Simulation summary

* ZrI2, sheet: GLLB-SC calculated smallest direct gap 0.931 eV
* monoclinic Si4TiWZr2 (Pm): RPBE D(E) averaged from about 0.2 eV below to about 0.2 eV above EF 0.535 states/eV per atom
* orthorhombic B4Co2Mo (Immm), +3% biaxial strain in the (010) plane: PET-MAD-S 1.6 (machine-learned potential) strain energy per atom 25.81 meV atom⁻¹, ⟨σ∥⟩ (tension positive) 16.36 GPa
* BiSbTe3, ultrathin sheet, +1.5% biaxial strain in its plane: r2SCAN (remark: doubtful) VBM depth below vacuum 5.5 eV
* MgCrPBr (Pmm2): HSE06 calculated Eg 0.0 eV
* monoclinic Ge6Si5Sn (Pm): PET-OMat-S (machine-learned potential) bulk modulus 65 GPa
* tetragonal NbO6ScSr2 (P4/mmm): MACE-MPA-0 (machine-learned potential) C44 66.41 GPa, Poisson's ratio (Voigt–Reuss–Hill average) 0.260, longitudinal sound speed in the polycrystalline material 7.265 km/s, transverse elastic wave velocity in the polycrystal 4.138 km/s, θD from elastic constants 570.7 K
* Mn2NiCuSb2 (R3m), +1.6% uniaxial strain along [0001], other dimensions held: PBEsol D(E) averaged from about 0.2 eV below to about 0.2 eV above EF 0.382 states/eV per atom, degree of spin polarisation around EF -1.58 %, largest on-site spin moment 3.879 Bohr magnetons, strain energy per atom 2.073 meV atom⁻¹, uniaxial stress σ (positive in tension) 2.608 GPa
* rhombohedral copper aluminum diselenide (CuAlSe2) (R-3m): PBE effective mass of electrons 0.15 m₀
* TaNbAs2 (Imm2), -1% biaxial strain in the (001) plane: PET-OMat-S (machine-learned potential) (remark: without LO-TO splitting) highest optical phonon frequency at Γ 277 1/cm
* rhombohedral ordered InGa0.5Al0.5O3 (R3): SevenNet-0 (machine-learned potential) bulk modulus 156 GPa
* α-bismuth monoiodide (C2/m): LDA V/N 38 Å³/atom; vs experiment: volume 39.31 Å³/atom (diffraction)
* MgSn3O4 (P4mm): LDA (remark: doubtful: it includes the strain energy of another functional's geometry) enthalpy of formation -1.8 eV/atom
* CdSiSb2 (R3m): rev-vdW-DF2 density 5.056 g/cm^3, average nearest-neighbor distance 2.652 Å, unit-cell edge length a 4.464 Å, c-axis length 21.92 Å, mean Cd-site bond distance (CN = 3) 2.737 Å
* α-quartz silica, +0.75% biaxial strain in the (11-20) plane: non-SCC DFTB (tight binding) V/N 12 Å³/atom; vs experiment: unstrained SiO2 (P3121): volume 12.56 Å³/atom (diffraction)
* orthorhombic ordered Ti0.5Hf0.5O2 (Cmmm): PET-OMat-S (machine-learned potential) V/N 12 Å³/atom